Computed values

## PoPBr in P3m1
r2SCAN+rVV10 results
volume per atom: 28 Å^3/atom

## Mg₅S₃Se₂ in Cm
r2SCAN meta-GGA results
ΔHf: -1.6 eV atom⁻¹

## Mo₂ZrSiC₄ in P3m1
MACE-MPA-0 (machine-learned potential) results
ΔHf: 0.2 eV atom⁻¹

## TiZrSnBaO₆ in P4mm
r2SCAN meta-GGA results
ΔHf: -3.0 eV atom⁻¹

## IrCoSi₄ in P4/mmm
PET-OMat-S (machine-learned potential) results
remark: without LO-TO splitting
highest phonon wavenumber at q = 0 (without LO–TO splitting): 375 cm^-1

## BiGa₂Sr₂ in Cmmm, (001) in-plane biaxial strain of +3%
r2SCAN meta-GGA results
first-shell Bi bond distance (max.): 3.226 Å
out-of-plane strain ε⊥ for the (001) orientation: -3.109 %

## C₁₈H₁₂CuS₁₂ in P-1
TM results
N(E) within ~0.4 eV of EF: 0.138 states/eV per atom

## Cs2CaZn2S4 in C2/m, on the lattice of Cs2CaCd2S4
DFT (PBEsol) results
elastic Debye temperature θD: 203.5 K

## Cu₄AgRu₂ in R3m, (0001) in-plane biaxial strain of +0.75%
r2SCAN meta-GGA results
lattice parameter a: 2.662 Å
c: 45.21 Å
theoretical density: 10.13 g/cc
mean nearest-neighbour (NN) spacing: 2.567 Å
shortest Ru–neighbor distance in the first coordination shell: 2.611 Å
first-shell Ru bond distance (max.): 2.893 Å

## Pt₅Co₃ in P4/mmm
MACE-MPA-0 (machine-learned potential) results
ΔHf: -0.1 eV atom⁻¹

## AgSc₂CSn in P4/mmm
r2SCAN meta-GGA results
ΔHf: -0.4 eV atom⁻¹

## Sn₂TaZrS₈ in P2/m, (100) in-plane biaxial strain of -1.2%
rev-vdW-DF2 results
volume per atom: 22 Å^3/atom

## Ba3SnO5 in P-43m
OFR2 results
electron effective mass: 0.44 mₑ

## BaLaFe4O7 in I-4
DFT (PBEsol) results
ΔHf: -1.8 eV atom⁻¹

## BiAs5Se6Te3 in P3m1
HSE06+D3 results
calculated E_gap: 0.7 eV

## GeSn₃ in Pmmn
HSE06 hybrid DFT results
N(E) within ~0.2 eV of EF: 0.020 states/eV per atom

## Mn3NbHg8 in P3m1, at 10 GPa
SOGGA results
calculated E_gap: 0.0 eV

## Ni₃CoFe₃Mn in Imm2
MACE-MPA-0 (machine-learned potential) results
GH: 77.29 GPa
VRH Young's modulus: 198.2 GPa
Poisson's ratio (Hill): 0.282
longitudinal wave speed cL in a polycrystal: 5.556 km s⁻¹
transverse elastic wave velocity in the polycrystal: 3.061 km s⁻¹
elastic Debye temperature θD: 449.8 K

## C₁₀H₈BrSb₃O₂ in P2₁/m
HSE06+D3(BJ) results
calculated minimum direct band gap: 0.867 eV
harmonic average of the effective mass of holes over crystal directions: 0.666 mₑ

## In₂CuPd₃ in P3m1
optB88-vdW results
remark: doubtful
N(E) within ~0.2 eV of EF: 0.403 states/eV per atom

## InSe in C2/m, -1.5% biaxial strain in the (100) plane
r2SCAN+D3(BJ) results
remark: doubtful: it relaxed to a cell whose proportions differ from the given one's by over 8%
electron effective mass: 0.25 mₑ
measured: unstrained InSe (phase not stated): electron mass = 0.143 m_e

## AlAg₂NaF₆ in Fm-3m
PBEsol+D3(BJ) results
remark: doubtful: it includes the strain energy of another functional's geometry
ΔHf: -2.4 eV atom⁻¹

## ErNaO₂ in I4₁/amd
MACE-MPA-0 (machine-learned potential) results
bulk modulus B0: 98 GPa

## InKSe₂ in R-3m, same cell size and shape as AgInSe₂
HSE06 hybrid DFT results
calculated minimum direct band gap: 2.875 eV
GH: 32.45 GPa
VRH Young's modulus: 86.90 GPa
single-crystal elastic constant C11: 132.8 GPa
single-crystal elastic constant C12: 67.17 GPa
single-crystal elastic constant C13: 75.85 GPa
measured: InKSe2 (C2/c): optical gap = 2.71 eV (at an unstated temperature, from a Tauc plot of absorption, on a film)